Computed values

formula, space group, case, theory, remark, result, expt.
orthorhombic TiTa, Cmmm, "uniaxially strained by +2.4% along [100], zero transverse strain", EAM (force field), -, "energy relative to the unstrained cell 5.377 meV/atom; uniaxial stress, positive in tension 3.997 GPa", -
monoclinic silicon(IV) oxide, C2/c, (001)-plane biaxial strain: -1.5%, PBE+D3, -, mean electron effective mass 0.52 m_e, "SiO2 (amorphous): electron mass 0.5 m_e (film, tunnelling effective mass, thermally grown thin oxide, Fowler-Nordheim tunnelling)"
InSc2AlO6, R3, +1.5% biaxial strain in the (0001) plane, DFT (LDA), -, lattice constant a 5.239 Å; lattice constant c 13.66 Å; density 5.029 g/cm³; mean distance to the nearest neighbour 1.970 Å; shortest distance from Sc to its first shell of neighbours 2.029 Å; longest distance from Sc to its first shell of neighbours 2.180 Å, -
rhombohedral K2Fe3ZrF12, R-3m, -, PBE+U, -, lattice constant a 7.454 Å; lattice constant c 19.92 Å, -
tetragonal MnCoNi4Al4, P4mm, -, SevenNet-0 (machine-learned potential), -, formation energy -0.54 eV/atom, -
tetragonal magnesium zirconium trioxide, I4/mcm, -, DFT-PBEsol, -, mean electron effective mass 0.33 m_e, -
tetragonal Si2GeSn, P-4m2, -0.8% axial strain in the [110] direction, DFT (LDA), -, calculated band gap 0.00 eV, -
Sn3C2Ge, I-4m2, -2% uniaxial strain along [110], DFT-PBE, -, "density of states within about 0.2 eV of the Fermi level 0.133 states/eV per atom; energy relative to the unstrained cell 2.448 meV/atom; uniaxial stress, positive in tension -1.739 GPa", -
tetragonal HfNbO4, I4_1/a, -, DFT-PBE, doubtful: it includes the strain energy of another functional's geometry, formation energy -2.83 eV/atom, -
rhombohedral magnesium monoxide, R-3m, -, WC, -, formation energy -2.82 eV/atom, "MgO (NaCl type, Fm-3m): formation enthalpy -601.7 kJ/mol (298 K)"
Ba2ZrSnO6, P4/mmm, -, DFT-PBE, -, density 6.480 g/cm³; mean distance to the nearest neighbour 2.268 Å; lattice constant a 4.217 Å; lattice constant c 8.366 Å; mean distance from the Sn site to its 6 nearest neighbours 2.098 Å, -
AgCuPt, P3m1, -, PW91, -, formation energy -0.04 eV/atom, -
monoclinic Ta3VO10, Pm, (001)-plane biaxial strain: +3%, DFT (r2SCAN), -, volume 13.9 Å³/atom, -
trigonal GeSi4C5, P3m1, -, HSE06+D3(BJ), -, calculated band gap 2.31 eV, -
rhombohedral Li2NbBiO6, R-3, (0001)-plane biaxial strain: +3%, DFT (r2SCAN), -, calculated smallest direct gap 1.527 eV, -
L12 Fe3Pt, -, -, CHGNet 0.3.0 (machine-learned potential), -, volume 13.0 Å³/atom, volume 14.49 Å³/atom (diffraction)
orthorhombic Pb2BiTaO6, Pmm2, -, rVV10, -, mean electron effective mass 0.53 m_e, -
cubic IrCoAl2, Fm-3m, -, DFT-PBEsol, -, density of states within about 0.2 eV of the Fermi level 0.391 states/eV per atom; mean Fermi velocity 3.496 10⁵ m/s, -
Ta3Mo3ZnGe, R3, +0.8% uniaxial strain along [0001], PET-OMAD-S (machine-learned potential), -, volume 15.7 Å³/atom, -
monoclinic Pt2SSe3, P2/m, -, r2SCAN+D3(BJ), -, volume 20.6 Å³/atom, -
WO3, P4/nmm, +1.5% biaxial strain in the (001) plane, HSE06@PBE, -, calculated band gap 2.15 eV, WO3 (P21/c): band gap 2.8 eV (n-type)
zinc monoselenide, -, at the lattice parameters of ZnS, DFT-PBE, without LO-TO splitting, highest zone-center phonon frequency 254 cm-1, "unstrained ZnSe (zinc blende, F-43m): highest zone-centre phonon 205 cm⁻¹ (powder, 300 K, Raman scattering)"
monoclinic HfZr5N6, C2/m, -, MACE-MPA-0 (machine-learned potential), without LO-TO splitting, highest zone-center phonon frequency 480 cm-1, -
trigonal AlInN2, P3m1, -, DFT-PBE, without LO-TO splitting, highest zone-center phonon frequency 689 cm-1, -
FeSi2, P4/mmm, -, rVV10, -, volume 12.7 Å³/atom, volume 12.47 Å³/atom (diffraction)
monoclinic Bi3As, Cm, -, AM05, -, calculated band gap 0.00 eV, -
CaF2-type PtGa2, -, (001)-plane biaxial strain: +1.6%, vdW-DF-cx, -, lowest optical phonon at the zone centre (negative if imaginary) 160.5 cm⁻¹, -
monoclinic LaBrCl2, Pm, +3% axial strain in the [100] direction, PBE0@PBE, -, calculated smallest direct gap 6.841 eV, -
rhombohedral silver indium ditelluride, R3m, (11-20)-plane biaxial strain: -1.6%, DFT-PBEsol, -, "density of states within about 0.2 eV of the Fermi level 0.460 states/eV per atom; mean Fermi velocity 6.233 10⁵ m/s; energy relative to the unstrained cell 1.952 meV/atom; mean in-plane stress, positive in tension -0.856 GPa", -
rock salt tantalum(IV) carbide, Fm-3m, +0.75% axial strain in the [111] direction, DFT-PBE, -, "density of states at the Fermi level 0.322 states/eV per atom; mean Fermi velocity 9.581 10⁵ m/s; uniaxial stress, positive in tension 3.188 GPa", -
tetragonal YbZrWO6, P4mm, -, DFT-PBEsol, -, density 7.452 g/cm³; lattice constant a 3.867 Å; lattice constant c 8.108 Å; mean distance from the Zr site to its 5 nearest neighbours 2.023 Å, -
PbSn3O4H6, Fm-3m, at 12 GPa, DFT-PBEsol, -, calculated smallest direct gap 0.451 eV, -